Calculated properties

Q: What does GFN1-xTB (tight binding) give for Pb6SSe2Te3 [C2/m, #12] (+2.4% biaxial strain in the (001) plane)?
A: The volume is 27.7 Å³ per atom.

Q: What does PBEsol give for ordered Ta0.5Nb1.5AsN [Cm, #8]?
A: The density of states within about 0.2 eV of the Fermi level is 0.201 states/eV per atom.

Q: What does PBE give for ordered In0.5Sc0.5N [P-4m2, #115]?
A: The volume is 15.5 Å³ per atom.

Q: What does TPSS give for Zn5Ni5CaSr [Cmm2, #35] (+3% uniaxial strain along [100])?
A: The volume is 15.4 Å³ per atom.

Task: estimate the r²SCAN result for GaMo2C MAX phase (-2.4% biaxial strain in the (11-20) plane).
Answer: volume 13.0 Å³ per atom

Task: estimate the LDA result for GeSi3O8 [C2] (-2% biaxial strain in the (100) plane).
Answer: longest distance from Si to its first shell of neighbours 1.620 Å and strain normal to the (100) plane 0.252 %

Task: estimate the PBEsol result for ordered Ge0.75Si0.25 [R3m, #160] (-0.75% biaxial strain in the (0001) plane).
Answer: strain normal to the (0001) plane 0.295 %

Q: What does PBEsol give for Ru6LaLuSi4 [P6/mmm, #191]?
A: The volume is 15.9 Å³ per atom.

Task: estimate the LDA result for Al7CoTa4 [Imm2, #44].
Answer: density of states within about 0.4 eV of the Fermi level 0.549 states/eV per atom, spin polarisation near the Fermi level -0.60 % and largest spin moment on one atom 0.301 μB

Q: What does PBE+U give for CoTiGd3 [C2/m, #12]?
A: The formation energy is 0.06 eV per atom.

Q: What does PBE give for MgP2Cr2O10 [P1, #1]?
A: The formation energy is -2.19 eV per atom.

Q: What does HSE06@PBE give for GaAl4As5 [I-4] (on the lattice of GaAl4P5)?
A: The calculated smallest direct gap is 2.503 eV.

Q: What does r²SCAN give for NbSi6C7 [R3m, #160] (-1% biaxial strain in the (0001) plane)?
A: The lattice constant a is 3.082 Å, the lattice constant c is 54.65 Å, the density is 3.828 g/cm³, the mean distance to the nearest neighbour is 1.893 Å, the shortest distance from Si to its first shell of neighbours is 1.877 Å and the longest distance from Si to its first shell of neighbours is 1.907 Å.

Task: estimate the PBEsol result for Co2NiSi6 [Immm].
Answer: density of states within about 0.2 eV of the Fermi level 0.233 states/eV per atom

Q: What does GW (G0W0 from PBE) give for ordered Ga0.5Al0.5P0.5As0.5 [Pmm2, #25] (-0.8% uniaxial strain along [010])?
A: The calculated band gap is 1.71 eV.

Task: estimate the PBEsol result for InGaO3 [C2/m].
Answer: volume 11.6 Å³ per atom
When InGaO3 (P63/mmc) is measured, the volume is 11.42 Å³/atom (diffraction).

Q: What does PBEsol give for PdCoFe2 [Cmcm, #63]?
A: The formation energy is 0.06 eV per atom.

Q: What does EAM (force field) give for PtCo [Imm2, #44]?
A: The bulk modulus is 233 GPa.

Task: estimate the PBEsol result for L10 PdZn [P4/mmm] (-2% uniaxial strain along [100]).
Answer: lowest optical phonon at the zone centre (negative if imaginary) 176.8 cm⁻¹

Task: estimate the HSE06@PBE result for ZrSi3O8 [R3m, #160].
Answer: calculated band gap 6.15 eV

Task: estimate the PET-OMat-S (machine-learned potential) result for K2TiWO6 [P4/mmm].
Answer: lowest optical phonon at the zone centre (negative if imaginary) -344.6 cm⁻¹

Q: What does LAK give for BaGeCO [P3m1, #156]?
A: The hole mass (harmonic mean over directions) is 2.364 m_e.

Q: What does PBEsol give for ZnCdMgO3 [P3m1, #156] (+1% biaxial strain in the (0001) plane) (remark: without LO-TO splitting)?
A: The highest zone-center phonon frequency is 598 cm⁻¹.

Task: estimate the RPBE result for ordered Mg0.25Zn0.75O [Pmc21, #26] (Pmc21 order with 42% unlike pairs) (remark: doubtful: it includes the strain energy of another functional's geometry).
Answer: energy relative to the Pmn21 order -1.947 meV/atom